DFT results

We ran PET-OMAD-S (machine-learned potential) on ScNbSi2 (010) in Pmc2_1 (film thickness 10.4 Å) and found that its surface energy per unit area is 1.9 J/m2.

Measurements on AgCuS (Pmc21) find a volume of 17.63 Å³/atom (120 K, diffraction). We ran DFT (PBEsol) on AgCuS in Pnma and found that its V/N is 17 Å^3/atom.

We ran DFT (PBEsol) on Vac_Y[0] in YMnCo in Imma (36-atom supercell) and found that its average outward relaxation of the first-neighbor shell around the defect is -0.040 angstrom and its maximum displacement of a host atom from its unrelaxed position is 0.706 angstrom.

When thortveitite-type scandium pyrosilicate (110) (film thickness 10.2 Å) is calculated with DFT (PBE), the EA is 3.0 eV.

When a neutral S interstitial in KCrS2 in R-3m (28-atom cell, from the pure elements) is calculated with SCAN (remark: doubtful: it includes the strain energy of another functional's geometry), the energy of formation is 1.7 eV.

As measured, WMoS2Se2 (alloy, P63/mmc) has an optical gap of 1.74 eV (nanostructure, UV-Vis absorbance). We ran HSEsol on Sb substituting for Se (next to 3 W) in WMoS2Se2 in P3m1 (1 in 8) and found that its calculated widest band gap in the vicinity of the Fermi level is 0.741 eV and its calculated occupied-unoccupied gap is 0.000 eV.

We ran PBE+D3(BJ) on a free-standing 2D crystal of W2S3Se in Cm (1-layer-thick film) and found that its mean distance to the closest neighbouring atom is 2.429 angstrom, its thickness between the outermost atoms is 3.526 angstrom, its unit cell dimension a is 3.190 angstrom and its b lattice parameter is 11.04 angstrom.

We ran DFT (r2SCAN) on Al2SbAs in P-4m2 and found that its calculated energy gap is 1.1 eV.

We ran DFT (LDA) on the (010) surface of In2Ga2AlP5 in Imm2 (7.9 Å film) (remark: doubtful: it includes the strain energy of another functional's geometry) and found that its surface energy per unit area is 0.9 J/m2.

We ran DFT (PBE) on gallium(III) antimonide and found that its V/N is 30 Å^3/atom.

When Th2SiGe in Pmc2_1 is calculated with DFT (PBEsol), the near-Fermi-level density of states (DOS, window half-width ≈ 0.4 eV) is 0.694 states/eV per atom.

When Zn3CdTe2Se2 in Cmm2 is calculated with DFT (PBEsol), the V/N is 26 Å^3/atom.